First-principles data

Task: estimate the GFN1-xTB (tight binding) result for trigonal W$_2$Mo$_2$SSe$_7$ in P3m1 ((0001) plane strained biaxially by -0.8%).
Answer: cell volume per atom 19 Å³/atom

Q: What does PBEsol give for orthorhombic HfZr$_4$CN$_4$ in Imm2?
A: The cell volume per atom is 12 Å³/atom.

Q: What does SevenNet-0 (machine-learned potential) give for orthorhombic RuVO$_4$ in Cmmm (remark: doubtful: it relaxed to a cell whose proportions differ from the given one's by over 8%)?
A: The cell volume per atom is 11 Å³/atom.

Task: estimate the PBE result for trigonal In$_2$GaAlN$_4$ in P3m1 (at 3 gigapascals).
Answer: cell volume per atom 13 Å³/atom

Q: What does PBE+D3(BJ) give for trigonal ReMoS$_3$Se in P3m1?
A: The cell volume per atom is 17 Å³/atom.

Task: estimate the PET-OMAD-S (machine-learned potential) result for trigonal LaIn$_2$N$_3$ in P-3m1 (P-3m1 chemical order, 17% hetero-pairs).
Answer: cell volume per atom 14 Å³/atom

Q: What does r2SCAN give for Y3In2Al2GaN8 in Cm (+2.4% uniaxial strain along [100])?
A: The cell volume per atom is 12 Å³/atom.

Q: What does r2SCAN give for orthorhombic silver metasilicate (Ag$_2$SiO$_3$) in Pmmn?
A: The cell volume per atom is 13 Å³/atom.
In the lab, Ag2SiO3 (P212121) shows a volume of 13.35 Å³/atom (diffraction).

Task: estimate the LDA result for rhombohedral HgZnS$_2$ in R3m.
Answer: cell volume per atom 22 Å³/atom

Q: What does SevenNet-l3i5 (machine-learned potential) give for orthorhombic Pb$_3$ZrTi$_2$O$_9$ in Pmm2 (remark: doubtful: it relaxed to a cell whose proportions differ from the given one's by over 8%)?
A: The cell volume per atom is 14 Å³/atom.

Q: What does PBEsol give for Hf6CN5 in P-3m1 (+1% uniaxial strain along [1-100])?
A: The cell volume per atom is 12 Å³/atom.

Q: What does PET-OMAD-S (machine-learned potential) give for monoclinic TiTa$_5$Ru$_6$ in P2/m (at 12 gigapascals)?
A: The cell volume per atom is 15 Å³/atom.

Task: estimate the PBEsol result for monoclinic CaYbMg$_4$Bi$_4$ in C2/m.
Answer: cell volume per atom 29 Å³/atom

Q: What does PBEsol give for Ti2PtCo in P4/mmm?
A: The cell volume per atom is 14 Å³/atom.

Q: What does PET-OMAD-S (machine-learned potential) give for orthorhombic Ag$_6$AlSb in Pmm2 ([010] axis strained uniaxially by -1%)?
A: The cell volume per atom is 17 Å³/atom.

Task: estimate the r²SCAN+rVV10 result for Sr2MoO4 in I4/mmm (at 6 GPa).
Answer: cell volume per atom 13 Å³/atom